CuAu-ordered Ga0.5Al0.5N [P-4m2, tetragonal], +3% uniaxial strain along [001], other dimensions held | DFT (PBE) | static ε_r 10.1
TiPt3Si4 [Pm, monoclinic], at 1.5 GPa | DFT (PBE) | longest Pt–X distance (X = first-shell neighbor) 3.062 Å | relative volume change -0.959 %
Rh5PtB6 [R32, rhombohedral], +1% biaxial strain in the (0001) plane | DFT (PBEsol) | DOS within ~0.4 eV of E_F 0.236 states/eV per atom | strain energy 1.816 meV per atom | mean in-plane normal stress in the tension-positive convention 2.919 GPa
silicon diselenide (SiSe2) [I-42d, tetragonal] | PBE+D3 | min. optical phonon freq. at Γ (imag. as negative) 69.86 cm^-1
W3TaSe6Te2 [Pmm2, orthorhombic] | PBE+D3(BJ) | volume per atom 21.4 Å3/atom
Bi2Sb2SeTe5, sheet | RPBE | E_vac − E_CBM 4.29 eV
MgCu5S3Se3 [P3m1, trigonal] | DFT (PBEsol) | DOS within ~0.4 eV of E_F 0.678 states/eV per atom
Mo3Ni2Si10 [I4/mmm, tetragonal] | LAK | volume per atom 14.6 Å3/atom
BaCa2Sb2 [P-3m1, trigonal] | DFT-LDA | volume per atom 36.6 Å3/atom
ordered Hf0.5Zr0.5O2, atomically thin sheet, -1% uniaxial strain in its plane, at right angles to a shortest lattice vector | HSE06@PBE | E_vac − E_VBM 9.10 eV
Hf2Sn2PtTe10 [P3m1, trigonal] | rev-vdW-DF2 | heat of formation -0.42 eV per atom
ordered Cd0.5Zn0.5Te [P3m1, trigonal] | DFT (PBE) (remark: doubtful) | mean electronic dielectric constant ε_∞ 9.122
BaW6O18 [P6mm, hexagonal] | r2SCAN meta-GGA (remark: doubtful: it includes the strain energy of another functional's geometry) | heat of formation -2.40 eV per atom
alpha-bismuth(III) arsenate | PBE+D4 | heat of formation -1.17 eV per atom; vs lab value: BiAsO4 (phase not stated): formation enthalpy = -795.21 kJ/mol (298.15 K)
arsenic(III) telluride (As2Te3), atomically thin sheet, +2.4% biaxial strain in its plane | DFT (PBE) | hole conductivity effective mass (directional harmonic mean) 0.638 mₑ | strain energy 5.698 meV per atom | mean in-plane 2D stress (positive = tensile) 0.988 N/m
WMoO6 [Imma], +2.4% uniaxial strain along [001] | PET-OMAD-S (machine-learned potential) | strain energy 2.341 meV per atom | uniaxial tensile stress (negative in compression) 1.993 GPa
BaSrHfSnO6 [P42/m] | r2SCAN meta-GGA | total-energy difference E − E(ordered I-4) 0.142 meV per atom
SnSi2CGe2 [P3m1], +2% biaxial strain in the (0001) plane | r2SCAN meta-GGA | ε_zz (z normal to the (0001) plane) -0.625 %
Pt3Sb [I4/mmm] | DFT (PBE) (remark: doubtful) | DOS within ~0.2 eV of E_F 0.185 states/eV per atom
antifluorite silver(I) telluride | HSE06 hybrid DFT | calculated electronic band gap 0.00 eV; vs lab value: Ag2Te (P21/c): band gap = 0.06 eV
Si2GeO6 [C2, monoclinic] | DFT (PBEsol) | density 3.183 g/cc | mean nearest-neighbour (NN) spacing 1.635 Å | unit-cell parameter a 8.657 Å | b-axis lattice constant 4.924 Å | length of lattice vector c 5.502 Å | lattice angle β of the conventional cell 90.66 deg
SiO2 [P213] | BKS (force field) | volume per atom 14.1 Å3/atom; vs lab value: volume = 15.29 Å³/atom (diffraction)
ordered Ge0.125Si0.875C [P3m1, trigonal], +2% uniaxial strain along [0001] | PET-OMAD-S+D3(BJ) (machine-learned potential) | volume per atom 10.5 Å3/atom
ZnGa2S2Se2 [Cmm2] | SevenNet-0+D3(BJ) (machine-learned potential) (remark: without LO-TO splitting) | highest optical phonon frequency at Γ 302 cm^-1